Calculated properties

Calculations on monoclinic Ge₂Se₅ (P2₁/c, No. 14) with r²SCAN+rVV10 yield a ΔH_f of -0.2 eV per atom.

Calculations on Mn2Hf3MoN3 (Cmme) with PBEsol yield a ΔH_f of -1.2 eV per atom.

Calculations on orthorhombic MnFe₃B₃ (Pnma, No. 62) with r2SCAN yield a ΔH_f of -0.3 eV per atom.

Calculations on Ba2SnMo2N4 (P-1) with r2SCAN yield a ΔH_f of -0.7 eV per atom.

Calculations on FeSn2Ge (P42/mnm) with r2SCAN yield a ΔH_f of 0.3 eV per atom.

With r2SCAN, we obtain for Mn4Fe3Ga2 (P-1) a ΔH_f of -0.1 eV per atom.

With r2SCAN, we obtain for trigonal InThMo₂N₅ (P3, No. 143) a ΔH_f of -0.7 eV per atom.

With r2SCAN, we obtain for orthorhombic DyZr₃N₂ (Amm2, No. 38) a ΔH_f of -1.3 eV per atom.

Calculations on monoclinic Cu₂TiO₄ (P2/m, No. 10) with r2SCAN yield a ΔH_f of -1.8 eV per atom.

Calculations on trigonal Sc₄B (P3̄m1, No. 164) with r2SCAN yield a ΔH_f of 0.0 eV per atom.

With HSE06, we obtain for orthorhombic CuHfMoS₄ (Imma, No. 74) a ΔH_f of -1.1 eV per atom.

Calculations on monoclinic Fe(BF₄)F (C2/c, No. 15) with r²SCAN+U yield a ΔH_f of -2.9 eV per atom.

With r2SCAN, we obtain for tetragonal Ti₅Si₄ (P4₁2₁2, No. 92) a ΔH_f of -0.8 eV per atom. Experimentally, Ti5Si4 (P41212) has a formation enthalpy of -683 kJ/mol (mass spectrometry).

With r²SCAN+U, we obtain for Re2TcO6 (P-31m) a ΔH_f of -1.7 eV per atom.

With r²SCAN+rVV10, we obtain for trigonal SiB₂CS₂ (P3m1, No. 156) a ΔH_f of -0.4 eV per atom.

With r2SCAN, we obtain for orthorhombic BaMn₂N₂ (Pnma, No. 62) a ΔH_f of -0.7 eV per atom.

With r²SCAN+rVV10, we obtain for full-Heusler Ba₂AuSb a ΔH_f of -1.1 eV per atom.

Calculations on tetragonal MgScN (P4₂/mmc, No. 131) with r2SCAN yield a ΔH_f of -1.2 eV per atom.

With r2SCAN, we obtain for LaAl3 (P-62m) a ΔH_f of -0.5 eV per atom. As measured, LaAl3 (P63/mmc) has a formation enthalpy of -176 kJ/mol (powder, direct calorimetry).

With r2SCAN, we obtain for orthorhombic HfZr₂N₄ (Pnma, No. 62) a ΔH_f of -1.7 eV per atom.

With r²SCAN+rVV10, we obtain for trigonal Ga₂Se (P3̄m1, No. 164) a ΔH_f of -0.2 eV per atom.

With r2SCAN, we obtain for monoclinic AuScGeO₅ (Cc, No. 9) a ΔH_f of -1.8 eV per atom.

Calculations on trigonal Mg₃BiAs₂P (P3̄m1, No. 164) with r²SCAN+rVV10 yield a ΔH_f of -0.5 eV per atom.

Calculations on trigonal W₃As₄Se₁₂ (P31m, No. 157) with optB86b-vdW yield a ΔH_f of -0.2 eV per atom.

Calculations on Na3PbSe (R-3m) with r²SCAN+rVV10 yield a ΔH_f of -0.8 eV per atom.

With r²SCAN+rVV10, we obtain for triclinic BiScO₂ (P1̄, No. 2) a ΔH_f of -2.6 eV per atom.

Calculations on trigonal BaSn₂ (P3̄m1, No. 164) with PBEsol yield a ΔH_f of -0.6 eV per atom.

Calculations on tetragonal Ta₄CrSi₃ (I4/mcm, No. 140) with r2SCAN yield a ΔH_f of -0.6 eV per atom.

With r2SCAN, we obtain for Gd₃Al₅O₁₂ garnet a ΔH_f of -3.5 eV per atom.

Calculations on triclinic AgSbSe (P1̄, No. 2) with r²SCAN+rVV10 yield a ΔH_f of -0.1 eV per atom.

Calculations on orthorhombic Zn₂GaSbN₄ (Pna2₁, No. 33) with r²SCAN+rVV10 yield a ΔH_f of -0.2 eV per atom.

Calculations on monoclinic Cu₃ZnBeO₅ (Cm, No. 8) with r²SCAN+U yield a ΔH_f of -1.4 eV per atom.